Ga5AlSe3S3, neutral antisite Se on the Ga sublattice (next to 1 Al, 2 S and 1 Se) in a sheet, 36-atom simulation cell by HSE03 => theoretical maximum bandgap in the neighbourhood of the Fermi energy 1.878 eV, theoretical HOMO-LUMO gap 0.488 eV, total spin moment per cell 1 Bohr magnetons, maximum site-projected spin moment 0.154 Bohr magnetons
ordered In0.25Ga0.5Al0.25Sb in Pmm2, No. 25, biaxially strained by -2.25% in the (100) plane (tetragonal {100}) by r²SCAN => theoretical maximum bandgap in the neighbourhood of the Fermi energy 0.474 eV, theoretical HOMO-LUMO gap 0.474 eV
cubic perovskite calcium titanium trioxide by PBE0+D3(BJ) => theoretical maximum bandgap in the neighbourhood of the Fermi energy 4.162 eV, theoretical HOMO-LUMO gap 4.162 eV [experiment: CaTiO3 (Pnma): band gap = 3.49 eV]
ordered In0.5Ga0.5N in P3m1, No. 156, neutral N vacancy (site 3 of 6), 36-atom simulation cell by GGA-PBE => theoretical maximum bandgap in the neighbourhood of the Fermi energy 0.538 eV, theoretical HOMO-LUMO gap 0.000 eV [experiment: In0.5Ga0.5N (alloy, wurtzite, P63mc): band gap = 1.75 eV (film, 295 K, optical absorption)]
ordered Hg0.25Zn0.75S in P3m1, No. 156 by HSE06@PBE => theoretical maximum bandgap in the neighbourhood of the Fermi energy 1.816 eV, theoretical HOMO-LUMO gap 1.816 eV
InGa2AlO6 in R3, neutral Al-on-In antisite, 40-atom cell by HSE06@PBE => theoretical maximum bandgap in the neighbourhood of the Fermi energy 4.023 eV, theoretical HOMO-LUMO gap 4.023 eV
Cd2MgS3 in P63mc, No. 186 by PBE0@PBE => theoretical maximum bandgap in the neighbourhood of the Fermi energy 3.309 eV, theoretical HOMO-LUMO gap 3.309 eV
ordered W0.5Mo0.5O2, 2D form by HSE06@PBE => theoretical maximum bandgap in the neighbourhood of the Fermi energy 1.934 eV, theoretical HOMO-LUMO gap 1.934 eV